First-principles data

* cobalt blue (CoAl2O4): DFT (r2SCAN) volume 9 Å³ per atom
* ScNi2 (Fd-3m): DFT (r2SCAN) volume 13 Å³ per atom [experiment: volume = 13.84 Å³/atom (diffraction)]
* A15 Mo3Sn: DFT (r2SCAN) volume 17 Å³ per atom
* Zn2TaN3 (Cmc21): r²SCAN+rVV10 volume 12 Å³ per atom
* NaErP2S6 (P-1): r²SCAN+rVV10 volume 22 Å³ per atom
* Ca2ZrTiGe2O10 (P-1): r²SCAN+rVV10 volume 12 Å³ per atom
* PtAu2Sn4 (R-3m): r²SCAN+rVV10 volume 23 Å³ per atom
* Zr5NbC5 (C2/m): DFT (PBEsol) volume 13 Å³ per atom
* Li3V6O16 (Pm): DFT (r2SCAN) volume 11 Å³ per atom
* CeZn2Al2 (I4/mmm): DFT (r2SCAN) volume 19 Å³ per atom
* Ag2O3 (silver sesquioxide) (Fdd2): r²SCANh volume 12 Å³ per atom [experiment: volume = 12.36 Å³/atom (diffraction)]
* MgZn4Se5 (I-4): DFT (r2SCAN) volume 23 Å³ per atom
* Nb2Pt3 (Immm): DFT (r2SCAN) volume 16 Å³ per atom
* TiPtAl (P6_3/mmc), nonmagnetic calculation: DFT (r2SCAN) volume 15 Å³ per atom
* PaFeAl (C2/m): DFT (r2SCAN) volume 18 Å³ per atom
* ThHf2N4 (Pnma): DFT (r2SCAN) volume 13 Å³ per atom
* Co11PdGa24 (I4/mmm): DFT (r2SCAN) volume 15 Å³ per atom
* AuGa5Te8 (P-42m): r²SCAN+rVV10 volume 30 Å³ per atom
* SrAl2Te4 (I422): r²SCAN+rVV10 volume 33 Å³ per atom
* 1T-zirconium(IV) telluride: r²SCAN+rVV10 volume 31 Å³ per atom
* La3Mg2 (I4/mmm): optB86b-vdW volume 31 Å³ per atom
* LiHfNi4 (F-43m): r²SCAN+rVV10 volume 12 Å³ per atom
* TbPt7Ge2 (I4/mmm): DFT (r2SCAN) volume 17 Å³ per atom
* ErPd3Zn2 (P6_3/mmc): DFT (r2SCAN) volume 17 Å³ per atom